| Formula | Symmetry | System | Functional | Remark | Result | expt. |
|---|---|---|---|---|---|---|
| Sr4H4I3Br | P3m1 | - | r2SCAN+rVV10 | - | density 3.85 g cm⁻³; energy above the lowest-energy combination of other phases 150 meV atom⁻¹; cohesive energy (E_coh) 3.21 eV/atom | - |
| Ca2Te3O8 | C2/c | - | DFT-HSE06 | - | calculated E_gap 5.0 eV | - |
| HoAg2BiTe4 | Pm | - | DFT-r2SCAN | - | formation energy -0.6 eV/atom | - |
| PtMoS | P4/nmm | - | DFT-PBEsol | - | ω_log 20.0 meV; λ⟨ω²⟩ 191 meV² | - |
| hexagonal Li2O2 | P63/mmc | start: HSE06 | G0W0@HSE06 | - | min. Eg^dir (G0W0, HSE06 start) 6.79 eV; minimum direct gap minus fundamental gap (G0W0 on HSE06) 0.00 eV | optical gap = 3.0 eV (powder, 295 K, UV/Vis diffuse reflectance) |
| Co2Sn3Te3 | R-3 | - | DFT-r2SCAN | - | calculated E_gap 0.3 eV | - |
| LiCaLaN2 | P3m1 | - | G0W0@r2SCAN | - | minimum direct G0W0 band gap (r2SCAN starting point) 2.67 eV; offset of the smallest direct gap above the band gap in G0W0 starting from r2SCAN 0.00 eV | - |
| Mg2GeO4 | Pnma | - | DFT-HSE06 | - | ε(0) 8 | - |
| ordered As2Te1.5S1.5 | Pc | - | r2SCAN+rVV10 | - | net magnetization 0.0 μB per atom | - |
| NaSi2BO6 | P1 | - | DFT-r2SCAN | without LO-TO splitting | highest optical phonon frequency at Γ 1183 cm⁻¹ | - |
| NaLi2Cl3 | Cmc21 | - | DFT-PBEsol | - | formation energy -1.8 eV/atom | - |
| Zr2PdN | Cmcm | - | DFT-PBEsol | - | spin polarization P of the electric current (P < 0 for minority spin) 0.0 %; anisotropy ratio of the plasma frequency (max/min) 1.36 | - |
| ordered Hf0.5Zr0.5Se1.5S1.5 | Pm | - | r2SCAN+rVV10 | - | wavenumber of the lowest optical phonon at the Γ point 39 cm⁻¹; ω_max(Γ) with LO–TO splitting 415 cm⁻¹ | - |
| Ca2Ag2I | R-3m | - | r2SCAN+rVV10 | - | average volume per atom 30 Å^3/atom | - |
| RbAgHfTe3 | P21/m | - | r2SCAN+rVV10 | - | largest principal effective mass of holes 5.09 m0; energy separation between the highest and second-highest valence bands at the VBM k-point 0.38 eV; minimum CB to CB+1 separation ΔE_min around the CBM 0.20 eV; minimum VB1–VB2 splitting over states near the VBM 0.27 eV; average effective mass of the heavier carrier 0.61 m0; electron–hole directional contrast 5.4 | - |
| Th3Ni3Sb4 | I-43d | element: Sb | r2SCAN, harmonic | - | one-dimensional root-mean-square displacement of antimony at 298 K from r2SCAN 0.07 Å | - |